Calculated properties

PBE gives trigonal GaScBN3 [#156] a computed VBM–CBM gap of 2.16 eV. PBEsol predicts that yavapaiite-type BaGeP2O8 (-2% uniaxial strain along [100]) has a computed VBM–CBM gap of 4.46 eV. r²SCAN predicts that monoclinic barium bismuthate [#12] (+1.5% biaxial strain in the (001) plane) has a cell volume per atom of 16.9 Å3/atom. When unstrained BaBiO3 (C2/m) is measured, the volume is 16.51 Å³/atom (diffraction). PBEsol predicts that NaLiNb2O6 [R3] (+1.5% biaxial strain in the (11-20) plane, other dimensions held) has an energy relative to the unstrained structure of 3.499 meV atom⁻¹ and a mean in-plane normal stress in the tension-positive convention of 3.529 GPa. PBEsol predicts that monoclinic PbCdS2O6 [#6] (+3% uniaxial strain along [001]) has an energy relative to the unstrained structure of 1.092 meV atom⁻¹ and a uniaxial stress σ (positive in tension) of 1.000 GPa. PET-OMAD-S (machine-learned potential) predicts that HfTaSiGe [Pmm2] (at 16 GPa) has a cell volume per atom of 15.4 Å3/atom. rSCAN gives monoclinic Ir2Au2Ga3Al3 [#6] (remark: doubtful: it includes the strain energy of another functional's geometry) a ΔHf of -0.53 eV atom⁻¹. RPBE+U gives monoclinic Na2NiTiO4 [#10] (-0.75% biaxial strain in the (100) plane) a computed VBM–CBM gap of 2.20 eV.